C2H6N10S2 [P-1], at 1.5 GPa
functional: DD-PBE0
theoretical VBM–CBM gap: 4.16 eV

Ba3SiS [Imma]
functional: r²SCAN
crystal density: 3.866 g cm⁻³
mean nearest-neighbor separation: 3.117 Å
a: 8.281 Å
unit-cell edge length b: 12.11 Å
unit-cell parameter c: 8.088 Å
avg. NN distance at the S site (6 neighbors): 3.107 Å

Ti4VGe3 [I4/mcm], -2.4% uniaxial strain along [110]
functional: r²SCAN
a: 9.822 Å
unit-cell parameter c: 5.034 Å
crystal density: 6.297 g cm⁻³
mean nearest-neighbor separation: 2.564 Å
d_min(Ge–first shell): 2.511 Å
longest Ge bond length in the first coordination shell: 2.891 Å

Ge2S3H2 [R-3], -1.5% biaxial strain in the (0001) plane
functional: rev-vdW-DF2
theoretical VBM–CBM gap: 2.00 eV

Ag5PdAl [P1], at 8 GPa
functional: r²SCAN
electronic DOS in a window of about ±0.2 eV centered on the Fermi energy: 0.282 states/eV per atom

NaBrF2 [R-3m]
functional: GGA-PBEsol
CBM effective mass: 0.82 m₀

Ti8C2N3 [C2/m], +0.75% biaxial strain in the (001) plane
functional: GGA-PBEsol
electronic DOS in a window of about ±0.4 eV centered on the Fermi energy: 0.508 states/eV per atom
E_strained − E_unstrained: 1.633 meV atom⁻¹
avg. in-plane stress (+ = tension): 2.985 GPa

CaHfN2 [R-3m], R-3m order
functional: HSE
theoretical VBM–CBM gap: 1.49 eV

Hf2ZrTiO8 [P-42m]
functional: r²SCAN
remark: doubtful
CBM effective mass: 2.03 m₀

Cu3AuS2 [R32]
functional: SG4
theoretical smallest direct gap: 1.367 eV

SrCuTeO6 [P-31c]
functional: r²SCAN
crystal density: 5.101 g cm⁻³
mean nearest-neighbor separation: 1.990 Å
a: 5.102 Å
unit-cell parameter c: 10.82 Å

RbMgNaTe2 [I-4m2]
functional: TM
theoretical VBM–CBM gap: 2.09 eV

Al4Se4TeS [Pmm2], -1.5% biaxial strain in the (100) plane
functional: GW (G0W0 from r2SCAN)
theoretical smallest direct gap: 3.835 eV

V5Mo3 [P4/mmm]
functional: RPA@r2SCAN
formation energy from the elements: -0.07 eV per atom

MoCrPt6 [P4/mmm]
functional: GGA-PBEsol
electronic DOS in a window of about ±0.2 eV centered on the Fermi energy: 0.909 states/eV per atom
near-EF spin polarization: 45.77 %
largest local spin magnetic moment μ_spin: 3.115 μB

CeN [Fm-3m], +1% biaxial strain in the (111) plane, other dimensions held
functional: LAK
theoretical VBM–CBM gap: 0.00 eV
measured: unstrained CeN (Fm-3m): band gap = 0 eV (a metal, no gap)

Ta2CoB2 [Immm]
functional: DFT-LDA
remark: doubtful: it includes the strain energy of another functional's geometry
formation energy from the elements: -0.74 eV per atom

TiRuFeGe [F-43m]
functional: rev-vdW-DF2
formation energy from the elements: -0.58 eV per atom

V5MnSi2 [P-4m2], +1.5% uniaxial strain along [001]
functional: GGA-PBEsol
electronic DOS in a window of about ±0.2 eV centered on the Fermi energy: 0.703 states/eV per atom
E_strained − E_unstrained: 3.342 meV atom⁻¹
longitudinal stress in uniaxial tension (+) or compression (−): 5.864 GPa

C4H4N8O2 [P21/c], at 6 GPa
functional: PET-OMAD-S+D3(BJ) (machine-learned potential)
remark: without LO-TO splitting
highest-frequency Γ mode without LO–TO splitting: 3223 1/cm

α-MnMoO4-type chromium orthovanadate, at 4.5 GPa
functional: EV93
magnetic moment: 0.50 μB/atom

Mg4Pt2GaGe [P-6m2]
functional: r²SCAN
reflectivity R(λ = 589 nm): 52.71 %
real part of the complex refractive index at 589 nm: 2.957
extinction coefficient k at 589 nm: 3.059
extinction coefficient k at 193 nm: 1.787

Mg2GaAl3O8 [R3m], +1.2% biaxial strain in the (10-10) plane
functional: evGW0@r2SCAN
theoretical VBM–CBM gap: 6.58 eV

Nb3Au [P4/nmm]
functional: r²SCAN
theoretical VBM–CBM gap: 0.00 eV
measured: Nb3Au (Pm-3n): band gap = 0 eV (a metal, no gap)